Formula  Symmetry  System  Functional  Remark  Result  experiment
alpha-FeO$_{4}$S  -  nonmagnetic calculation  GGA-PBE  -  atomic volume 10.4 A^3/atom  FeO4S (Pnma): volume 11.81 Å³/atom (293 K, diffraction)
Pb3ZrTi2O9  P4mm  +2% biaxial strain in the (001) plane, other dimensions held  GGA-PBE  -  hole effective mass (harmonic mean over directions) 0.563 m_e  -
FO$_{2}$Ta  P4/mmm  -  GGA-PBE  -  length of lattice vector a 3.887 Å; c-axis lattice parameter 4.109 Å; density 6.203 g/cm^3; mean NN distance 1.971 Å  -
GdNi3Si2  Imma  -  PBE+U  -  ΔH$_{f}$ -0.68 eV per atom  -
HfNbSe$_{8}$Zr$_{2}$  Pmm2  -  GGA-PBE  -  atomic volume 23.7 A^3/atom  -
PtS$_{2}$  P$\bar{3}$m1  -  r2SCAN+rVV10  doubtful: it relaxed to a cell whose proportions differ from the given one's by over 8%  atomic volume 18.7 A^3/atom  volume 18.26 Å³/atom (diffraction)
MgN$_{2}$Sn  P3m1  -  PW91  -  incompressibility 109 GPa  -
GeHfO$_{8}$SiSn  Imm2  -  GGA-PBEsol  -  conduction-band effective mass 0.31 m_e  -
S$_{4}$Se$_{2}$Sn$_{2}$Ti  P$\bar{3}$m1  -  PET-MAD-S 1.6+D3(BJ) (machine-learned potential)  -  incompressibility 38 GPa  -
Ba$_{2}$O$_{6}$RuZr  P4/mmm  -  GGA-PBEsol  doubtful  density of electronic states g(E) within roughly 0.2 eV on either side of the Fermi level 0.443 states/eV per atom; spin polarization around the Fermi energy 7.19 %; highest spin moment of any atom 0.476 μ_B  -
AlMn$_{3}$Ni$_{4}$  Im$\bar{3}$m  -  r²SCAN  -  density of electronic states g(E) within roughly 0.2 eV on either side of the Fermi level 0.549 states/eV per atom; spin polarization around the Fermi energy -41.61 %; highest spin moment of any atom 3.766 μ_B  -
O$_{6}$Pb$_{2}$SnZr  P4/mmm  -  SevenNet-l3i5 (machine-learned potential)  -  atomic volume 14.5 A^3/atom  -
AgCu$_{3}$O$_{2}$  R$\bar{3}$m  -  GGA-PBEsol  -  incompressibility 89 GPa  -
CdTe  -  (111)-plane biaxial strain: +1%  bond-order (force field)  -  energy difference ΔE with respect to the unstrained lattice 1.459 meV/atom; mean biaxial stress (tension positive) 0.680 GPa  -
ordered SnS$_{1.5}$Se$_{0.5}$  P3m1  pressurized to 4 GPa  MACE-MPA-0+D3(BJ) (machine-learned potential)  -  atomic volume 21.1 A^3/atom  -
CaHgOS  P6$_{3}$mc  -  LDA  -  Θ$_{D}$ (elastic) 220.2 K  -